Simulation summary

helvite (Be₃Mn₄Si₃O₁₂S) by BEEF-vdW => volume per atom 12.7 A^3/atom [experimental value: volume = 12.14 Å³/atom (diffraction)]
Fe₄O₅ (Cmcm) by PBE+D3 (remark: D3 may have made this false) => volume per atom 10.0 A^3/atom [experimental value: volume = 9.94 Å³/atom (diffraction)]
wolframite nickel tungstate by PBE+D3 => total (electronic + ionic) dielectric constant 19.6 [experimental value: static permittivity = 19.7 (298 K, eps33, at 5-500 kHz)]
δ′-LiAl₃ (Pm3̄m) by vdW-DF-cx => single-crystal elastic constant C33 134 GPa, single-crystal elastic constant C44 40.1 GPa, single-crystal elastic constant C66 40.1 GPa
CaC2-type lutetium dicarbide by revPBE+D3 => volume per atom 12.5 A^3/atom
blue bronze K₃Mo₁₀O₃₀ by DFT (LDA) => longitudinal wave velocity v_l 4.98 km/s, shear-wave speed 2.96 km/s, Debye temperature T_D 376 K [experimental value: K0.30MoO3 (alloy, C2/m): Debye temperature = 320 K (calorimetric, low-temperature specific heat)]
szomolnokite (FeSO4·H2O) (C2/c) by HSE06+D3 (remark: D3 may have made this false) => calculated E_g (direct) 4.32 eV
B1 barium selenide by LAK => long-wavelength transverse optical (TO) phonon frequency 106 cm^-1 [experimental value: zone-centre TO phonon = 100 cm⁻¹]